MgSr (#221)
functional: DFT (PBEsol)
volume per atom: 35.2 A^3/atom

Zr2Si (#140)
functional: DFT (r2SCAN)
volume per atom: 19.4 A^3/atom
experiment: volume 19.39 Å³/atom (diffraction)

fcc Ir (Fm-3m)
functional: DFT (PBE)
volume per atom: 14.5 A^3/atom
experiment: volume 14.15 Å³/atom (diffraction)

rock-salt AgBr (Fm-3m), at 6 GPa
functional: DFT (PBE)
volume per atom: 22.3 A^3/atom
experiment: AgBr (Fm-3m) at ambient pressure: volume 24.04 Å³/atom (diffraction)